CaFe2PAs (space group I4mm, No. 107), uniaxial strain ∥ [100]: -1%
functional: MACE-MPA-0 (machine-learned potential)
strain energy Es: 0.845 meV per atom
tension-positive uniaxial stress: -1.746 GPa

CdZnW2O8 (space group P2), +3% biaxial strain in the (010) plane, other dimensions held
functional: PBEsol
mean nearest-neighbor separation: 1.912 angstrom
smallest first-neighbour distance of zinc: 2.076 angstrom
maximum distance from Zn to its first-shell neighbors: 2.395 angstrom

ordered Cd0.5Hg0.5Se (space group R3m, No. 160)
functional: PET-OMat-S (machine-learned potential)
atomic volume: 30.4 Å3/atom

NaAgCuF4 (space group Pc, No. 7)
functional: PBEsol+U
largest atomic spin magnetic moment: 0.744 Bohr magnetons

zinc blende ZnS, uniaxial strain ∥ [111]: +1%
functional: PBEsol
remark: without LO-TO splitting
ω_max(Γ): 279 cm-1
experiment: unstrained ZnS (F-43m): highest zone-centre phonon = 277 cm⁻¹ (Raman scattering at room temperature)

Cd5MgS5Se (space group P3m1, No. 156), at 0.5 gigapascals
functional: PBE
theoretical band gap: 0.91 eV

Si2Sb2O (space group I4/mmm)
functional: PBE
ΔHf: -0.37 eV atom⁻¹

Hf2ZrVSe8 (space group P-3m1, No. 164), -1% (0001) biaxial strain
functional: PBE+D3(BJ)
relative change in the (0001) interplanar spacing: 0.519 %

Sc2InN3 (space group P-3m1)
functional: LDA
ΔHf: -1.52 eV atom⁻¹

SrNi2As2 (space group I4/mmm, No. 139), +3% (001) biaxial strain
functional: PBE
atomic volume: 18.6 Å3/atom

ordered W0.5Mo0.5Te2 (space group P-6m2, No. 187), +1% (0001) biaxial strain
functional: rev-vdW-DF2
length of lattice vector a: 3.571 angstrom
unit-cell parameter c: 14.01 angstrom
crystal density: 8.480 g cm⁻³
mean nearest-neighbor separation: 2.741 angstrom
smallest first-neighbour distance of tungsten: 2.743 angstrom
maximum distance from W to its first-shell neighbors: 2.743 angstrom

rutile germanium dioxide (space group P42/mnm, No. 136), at 15 gigapascals
functional: r2SCANh
theoretical band gap: 4.08 eV
experiment: GeO2 (rutile, P42/mnm) at ambient pressure: band gap = 4.68 eV (10 K, optical absorption)

ordered W0.25Mo0.75S2 (space group Imm2, No. 44), -2.25% (010) biaxial strain
functional: GFN1-xTB (tight binding)
remark: doubtful: it relaxed to a cell whose proportions differ from the given one's by over 8%
strain energy Es: 11.58 meV per atom
average in-plane stress (tensile positive): -4.878 GPa

cubic barium zirconate (space group Pm-3m, No. 221), under uniaxial strain of +2.4% in the [111] direction, other dimensions fixed
functional: LDA
conduction-band effective mass: 0.48 m₀

YGa4AlN6 (space group Cm, No. 8)
functional: HSE06@PBE
theoretical minimum direct band gap: 3.296 eV

aluminum tantalate (space group Cmmm, No. 65)
functional: GW (G₀W₀@PBEsol)
theoretical minimum direct band gap: 3.557 eV

Cs2HgO2 (space group I4/mmm), +2% biaxial strain in the (001) plane, other dimensions held
functional: PET-MAD-S 1.6 (machine-learned potential)
strain energy Es: 3.022 meV per atom
average in-plane stress (tensile positive): 0.803 GPa

TaTiPd2Si4 (space group Pm), at 5 GPa
functional: PBE
atomic volume: 14.8 Å3/atom

TiHf2NbO8 (space group Cmm2, No. 35), under +1.5% shear between [001] and [100]
functional: vdW-DF2
remark: doubtful
DOS within ~0.4 eV of EF: 0.320 states/eV per atom
spin polarization P close to the Fermi level: 56.60 %

InGaSeTe2 (space group R3m, No. 160)
functional: LDA
DOS within ~0.2 eV of EF: 0.449 states/eV per atom

lanthanum arsenide (space group P63/mmc, No. 194), relaxed from the NiAs structure type
functional: SevenNet-0 (machine-learned potential)
ΔHf: -1.45 eV atom⁻¹
experiment: LaAs (NaCl structure, Fm-3m): formation enthalpy = -73 kcal/mol

Sr2Ni5Cd5 (space group P-6m2)
functional: SevenNet-l3i5 (machine-learned potential)
ΔHf: -0.09 eV atom⁻¹

WO3 (space group Pm-3m), on the lattice of ReO3
functional: PET-MAD-S 1.6 (machine-learned potential)
bulk modulus K: 273 GPa
experiment: unstrained WO3 (P21/c): bulk modulus = 27 GPa

Ba3ZrTi2O9 (space group Amm2), -2% uniaxial strain along [100]
functional: PET-MAD-S 1.6 (machine-learned potential)
atomic volume: 13.5 Å3/atom

indium antimonide-I, -2% (111) biaxial strain
functional: PBE
atomic volume: 35.5 Å3/atom
experiment: unstrained InSb (F-43m): volume = 34.12 Å³/atom (diffraction)

VSnS4 (space group Cmmm), at 0.5 GPa
functional: PET-OMat-S (machine-learned potential)
atomic volume: 20.9 Å3/atom

ordered Ge0.125Si0.875C (space group P3m1, No. 156), uniaxial strain ∥ [0001]: -0.75%
functional: PBE
mean transverse strain ε_trans: 0.067 %

ordered ZnS0.5Se0.5 (space group P3m1, No. 156)
functional: r2SCAN
remark: doubtful: it includes the strain energy of another functional's geometry
ΔHf: -0.90 eV atom⁻¹

Al2PAs (space group Cm)
functional: PBEsol
length of lattice vector a: 13.08 angstrom
unit cell dimension b: 3.945 angstrom
unit-cell parameter c: 6.834 angstrom
crystal density: 3.058 g cm⁻³
mean nearest-neighbor separation: 2.394 angstrom

ordered Hf0.5Ti0.5WMo (space group Imm2, No. 44)
functional: PBEsol
length of lattice vector a: 5.228 angstrom
unit cell dimension b: 5.297 angstrom
unit-cell parameter c: 7.442 angstrom
crystal density: 12.66 g cm⁻³
mean nearest-neighbor separation: 2.772 angstrom
smallest first-neighbour distance of tungsten: 2.629 angstrom

Ge7C (space group P-43m, No. 215)
functional: SevenNet-l3i5 (machine-learned potential)
lowest zone-center optical phonon frequency (negative if imaginary): 68.51 cm-1

tetragonal barium titanate (space group P4mm, No. 99), +1.5% (001) biaxial strain
functional: GW (G₀W₀@PBE)
theoretical minimum direct band gap: 3.674 eV
experiment: unstrained BaTiO3 (P4mm): smallest direct gap = 3.05 eV (298 K, optical absorption)